Simulation summary

With DFT-PBEsol, we obtain for tetragonal InTe (under uniaxial strain of +0.8% in the [001] direction) a reflectance at 589 nm of 53.74 %, a n at 589 nm of 5.253, an absorption index k at 589 nm of 2.516, a n at 193 nm of 0.872 and an absorption index k at 193 nm of 2.101.
Calculations on 1T-TiSe2 (P-3m1) (+1.5% uniaxial strain along [1-100]) with MS2 yield a reflectance at 589 nm of 40.11 %, a n at 589 nm of 2.076, an absorption index k at 589 nm of 2.099, a n at 193 nm of 1.024 and an absorption index k at 193 nm of 1.579. Experimentally, unstrained TiSe2 (P-3m1) has a refractive index of 5.92.
With rMS-RPBEl, we obtain for TiNb3S8 (#164) a reflectance at 589 nm of 38.59 %, a n at 589 nm of 2.059, an absorption index k at 589 nm of 2.014, a n at 193 nm of 1.730 and an absorption index k at 193 nm of 2.098.
With mBEEF, we obtain for AgGaTe2 (#115) a reflectance at 589 nm of 26.63 %, a n at 589 nm of 2.923, an absorption index k at 589 nm of 0.740, a n at 193 nm of 1.614 and an absorption index k at 193 nm of 2.312. In the lab, AgGaTe2 (I-42d) shows a refractive index of 3 (infrared refractive index).
Calculations on Ti2NbB4 (Immm) with DFT-PBEsol yield a reflectance at 589 nm of 51.33 %, a n at 589 nm of 3.511, a n at 193 nm of 2.029 and an absorption index k at 193 nm of 2.346.
Calculations on AuCu2GaS4 (#121) (+1% biaxial strain parallel to (001)) with DFT (r2SCAN) yield a reflectance at 589 nm of 2.535 %, a n at 589 nm of 1.196, an absorption index k at 589 nm of 0.293, a n at 193 nm of 2.086 and an absorption index k at 193 nm of 1.443.
With DFT (r2SCAN), we obtain for NiPt3Si8 (Pm-3m) (-1.2% biaxial strain in the (110) plane) a reflectance at 589 nm of 38.26 % and an absorption index k at 193 nm of 2.064.
With HSE06+BSE, we obtain for alpha-Ga2O3 (R-3c) (+4.5% shear strain between [11-20] and [1-100]) a reflectance at 589 nm of 12.56 % and a n at 589 nm of 2.098. Experimentally, Ga2O3 (R-3c) has a refractive index of 2.01 (film, 269 nm, at 633 nm, spectroscopic ellipsometry).
Calculations on epsilon-W2C with AM05 yield a reflectance at 589 nm of 52.82 %, a n at 589 nm of 3.439, an absorption index k at 589 nm of 3.075, a n at 193 nm of 2.166 and an absorption index k at 193 nm of 2.340.
With DFT (r2SCAN), we obtain for SrO4 (#15) a reflectance at 589 nm of 87.54 %, a n at 589 nm of 0.042, an absorption index k at 589 nm of 0.498, a n at 193 nm of 1.585 and an absorption index k at 193 nm of 0.277.
Calculations on B2 ScRh (Pm-3m) with WC yield a reflectance at 589 nm of 44.56 %, a n at 589 nm of 1.982, an absorption index k at 589 nm of 2.325, a n at 193 nm of 0.801 and an absorption index k at 193 nm of 2.623.
Calculations on TiAu3 (Pmmn) with DFT (r2SCAN) yield a reflectance at 589 nm of 46.06 %.
With DFT (r2SCAN), we obtain for MgHg3S2Se2 (#160) (-1% biaxial strain parallel to (0001)) a reflectance at 589 nm of 24.64 %, a n at 589 nm of 2.864, an absorption index k at 589 nm of 0.522, a n at 193 nm of 2.374 and an absorption index k at 193 nm of 1.586.
With DFT (r2SCAN), we obtain for covellite CuS (#194) a reflectance at 589 nm of 17.02 %, a n at 589 nm of 2.312, an absorption index k at 589 nm of 0.419, a n at 193 nm of 2.061 and an absorption index k at 193 nm of 1.312.
Calculations on FeNi9Cu2 (P4/mmm) with DFT (r2SCAN) yield a reflectance at 589 nm of 68.04 %, a n at 589 nm of 2.330, an absorption index k at 589 nm of 4.251, a n at 193 nm of 1.225 and an absorption index k at 193 nm of 2.088.
With DFT-PBEsol, we obtain for MgCuSTe (#123) (pressurized to 1.5 GPa) (remark: doubtful) a reflectance at 589 nm of 15.79 %.
With TM, we obtain for Zr2WSi2 (#127) (+1.6% biaxial strain parallel to (001)) a reflectance at 589 nm of 51.21 %, a n at 589 nm of 3.577, an absorption index k at 589 nm of 2.894, a n at 193 nm of 2.251 and an absorption index k at 193 nm of 2.568.
With DFT-PBEsol, we obtain for NaAu2PO4 (#121) a reflectance at 589 nm of 18.73 %, a n at 589 nm of 2.396, an absorption index k at 589 nm of 0.510, a n at 193 nm of 1.715 and an absorption index k at 193 nm of 0.767.
Calculations on W5Mo7 (#10) (+2% biaxial strain parallel to (001)) with DFT-PBEsol yield a reflectance at 589 nm of 59.40 % and a n at 193 nm of 0.885.
Calculations on IrRh6In (#123) with OFR2 yield a reflectance at 589 nm of 76.47 %, a n at 589 nm of 2.399, an absorption index k at 589 nm of 5.406, a n at 193 nm of 0.947 and an absorption index k at 193 nm of 1.827.
Calculations on MoAu3 (#59) with DFT-PBEsol yield a reflectance at 589 nm of 50.91 % and an absorption index k at 589 nm of 2.873.
Calculations on CuAu-ordered CuInS2 (under uniaxial strain of +1% in the [110] direction) with r2SCAN0 yield a reflectance at 589 nm of 23.42 %, a n at 589 nm of 2.875, an absorption index k at 589 nm of 0.048, a n at 193 nm of 2.963 and an absorption index k at 193 nm of 1.328. When unstrained CuInS2 (chalcopyrite, I-42d) is measured, the refractive index is 2.6.
With r2SCAN-L, we obtain for Au6InSn (#65) ([100], [010] shear strain component = +2.25%) a reflectance at 589 nm of 72.54 %, a n at 589 nm of 1.760, an absorption index k at 589 nm of 4.245, a n at 193 nm of 1.174 and an absorption index k at 193 nm of 1.731.
Calculations on Sb2STe2 (#10) (under uniaxial strain of +2% in the [010] direction) with rev-vdW-DF2 yield a reflectance at 589 nm of 71.00 %, a n at 589 nm of 4.019, an absorption index k at 589 nm of 5.499, a n at 193 nm of 1.354 and an absorption index k at 193 nm of 1.398.